Calculated properties

La₃O [#182], using the Y₃O cell parameters
functional: optPBE-vdW
theoretical electronic band gap: 0.00 eV

Y₃Au₂Ag₃ [#189], ε_[11-20] = +2%, uniaxial
functional: r2SCAN
average lateral strain: -0.672 %

Ga₂SeS [#10]
functional: PBEsol
lattice parameter a: 4.530 Å
unit-cell edge length b: 3.758 Å
unit-cell edge length c: 9.911 Å
density ρ: 4.932 g cm⁻³
mean nearest-neighbour distance: 2.394 Å
β (conventional cell): 91.42 deg

InB₃N₃Sb [#8]
functional: r2SCAN
average B-site bond length (3 nearest neighbors): 1.462 Å

monoclinic Y2O3 [C2/m], at 10 GPa
functional: r2SCAN
lattice parameter a: 13.52 Å
unit-cell edge length b: 3.448 Å
unit-cell edge length c: 8.457 Å
density ρ: 5.784 g cm⁻³
mean nearest-neighbour distance: 2.200 Å
shortest center-to-vertex distance in the O coordination polyhedron: 2.136 Å
experimental value: Y2O3 (C2/m): a = 13.892, b = 3.494, c = 8.614 Å (synchrotron powder XRD, on the paper's own axes); Y2O3 (monoclinic, C2/m) at ambient pressure: density 5.41 g/cm³ (theoretical (X-ray) density)

MgCdSe2 [Amm2], +0.5% biaxial strain in the (100) plane
functional: DD-r2SCANH
optical absorption threshold at 10 per micron: 3.995 eV
R at 589 nm: 14.71 %
refractive index n (λ = 589 nm): 2.244
k (589 nm): 0.000
refractive index n (λ = 193 nm): 2.635
k (193 nm): 1.175

alpha-PbO2-type MgH₂, ε_[010] = +1.6%, uniaxial
functional: vdW-DF-cx
orientationally averaged effective hole mass (harmonic average): 1.248 m_e

Ca3Y3As2PS3 [Cm]
functional: TM
remark: doubtful: it includes the strain energy of another functional's geometry
E_f: -1.88 eV atom⁻¹

Mg2Hg2ZnTe5 [I-4m2], +2% biaxial strain in the (001) plane, other dimensions held
functional: PBEsol
orientationally averaged effective hole mass (harmonic average): 0.150 m_e
energy difference ΔE with respect to the unstrained lattice: 6.738 meV/atom
mean biaxial stress (tension positive): 1.607 GPa

Co4PtSi5 [P4/m]
functional: r2SCAN
electronic density of states near the Fermi level (within about 0.2 eV): 0.377 states/eV per atom
spin polarization near the Fermi level: -28.61 %
highest spin magnetic moment among all atomic sites: 0.638 Bohr magnetons

Pb₅MgSe₃Te₃ [#156], -1.5% isotropic strain within the (11-20) plane
functional: GFN1-xTB (tight binding)
energy difference ΔE with respect to the unstrained lattice: 4.269 meV/atom
mean biaxial stress (tension positive): -1.717 GPa

BaSrHfS₄ [#63]
functional: HSE06
energy difference ΔE with respect to the I4mm ordered configuration: 0.740 meV/atom

V₉Nb₂ [#12], pressurized to 3 GPa
functional: PBEsol
mean atomic volume: 13.6 Å3/atom

Na₄CdAs₂ [#166], +2.4% isotropic strain within the (0001) plane
functional: WC
theoretical electronic band gap: 0.36 eV

Zr₅Ni₂Ag [#115]
functional: r2SCAN
mean atomic volume: 18.7 Å3/atom

Sn4SSe6Te [P3m1], +3% uniaxial strain along [11-20]
functional: LDA
theoretical electronic band gap: 0.00 eV

PtGeS [#29]
functional: mBJ
orientationally averaged effective hole mass (harmonic average): 0.431 m_e

Al₂GaP₂As [#107]
functional: HSE06
electronic density of states near the Fermi level (within about 0.2 eV): 0.313 states/eV per atom

LiHfCoGe [#216]
functional: HSE06
me*: 0.85 m_e

In₂GaP₂As [#8]
functional: MACE-MPA-0 (machine-learned potential)
remark: without LO-TO splitting
top zone-centre optical mode: 327 cm⁻¹

chalcopyrite MgGeAs₂, -1.2% isotropic strain within the (100) plane
functional: PBEsol
orientationally averaged effective hole mass (harmonic average): 0.138 m_e
energy difference ΔE with respect to the unstrained lattice: 1.763 meV/atom
mean biaxial stress (tension positive): -0.937 GPa

CaMgGe [#189], +2.4% strain along the [0001] axis, no transverse cell relaxation
functional: HSE06
optical absorption threshold at 10 per micron: 1.648 eV
R at 589 nm: 59.46 %
refractive index n (λ = 589 nm): 5.229
k (589 nm): 3.576
refractive index n (λ = 193 nm): 0.927
k (193 nm): 1.961

ScGaN₂ [#156], pressurized to 1.5 GPa
functional: GLLB-SC
orientationally averaged effective hole mass (harmonic average): 2.377 m_e

Ta5Au3 [P4/mmm]
functional: LDA (VWN)
electronic density of states near the Fermi level (within about 0.2 eV): 0.622 states/eV per atom